We ran r2SCAN+U+rVV10 on CuNOF6 (space group C2, No. 5) and found that its magnetic moment per atom is 0.00 μB per atom.
When La2TiO5 (space group P21/c, No. 14) is calculated with DFT (PBEsol), the shear modulus μ is 37 GPa and the modulus of elasticity in tension is 99 GPa.
When Ca2LuCu2Si2S (space group R-3m, No. 166) is calculated with DFT (r2SCAN), the density ρ is 4.90 g cm⁻³, the signed distance to the hull of all other phases (positive above) is 7 meV atom⁻¹, the atomisation energy per atom is 4.60 eV per atom and the electronic density of states at the Fermi level N(E_F) is 0.17 per eV per atom.
When YNbO4 (space group I41/amd, No. 141) is calculated with hybrid DFT (HSE06), the magnetic moment per atom is 0.00 μB per atom.
We ran DFT (r2SCAN) on Tl2CaO2 (space group P-3m1, No. 164) and found that its ΔE_f is -1.71 eV per atom.
We ran r2SCAN+rVV10 on TlAgBi2SnSe5 (space group R3m, No. 160) and found that its atomic volume is 27.0 Å³/atom.
When HgAs2 (space group P-3m1, No. 164) is calculated with strained cells' stresses (r2SCAN), the longitudinal elastic stiffness given to AMSET is 35 GPa.
When AlNOF4 (space group Pmmn, No. 59) is calculated with BSE on r2SCAN, the O K-edge XLD is 14.39 Mb and the redshift of the first oxygen K-edge peak from the conduction band onset by the Bethe-Salpeter equation is 6.3 eV.
When Ni2BeSi (space group Fm-3m, No. 225) is calculated with DFT (r2SCAN), the bulk resistivity at room temperature is 7.9 μΩ cm.
In experiments on Th3Sb4 (I-43d), the volume is 29.51 Å³/atom (diffraction). When Th3P4-type Th3Sb4 is calculated with r2SCANh, the atomic volume is 30.1 Å³/atom.
We ran hybrid DFT (HSE06) on MoGeAs (space group C2/m, No. 12) and found that its density ρ is 8.13 g cm⁻³ and its signed distance to the hull of all other phases (positive above) is 72 meV atom⁻¹.
We ran strained cells' stresses (r2SCAN+rVV10) on Ag2Ga2Te3Se (space group C2) and found that its longitudinal elastic stiffness given to AMSET is 74 GPa.
We ran DFT (r2SCAN) on AcCoO3 (space group Pm-3m, No. 221) and found that its density ρ is 9.06 g cm⁻³, its signed distance to the hull of all other phases (positive above) is 22 meV atom⁻¹ and its atomisation energy per atom is 5.85 eV per atom.
We ran DFT (r2SCAN) on Na3CaAg8 (space group R3m, No. 160) and found that its shear modulus μ is 22 GPa and its modulus of elasticity in tension is 57 GPa.
When AlTa3O6 (space group P6322, No. 182) is calculated with hybrid DFT (HSE06), the calculated minimum vertical gap between the valence and conduction bands is 2.66 eV.
We ran hybrid DFT (HSE06) on LiAlSiS4 (space group C2221, No. 20) and found that its calculated E_g is 3.93 eV.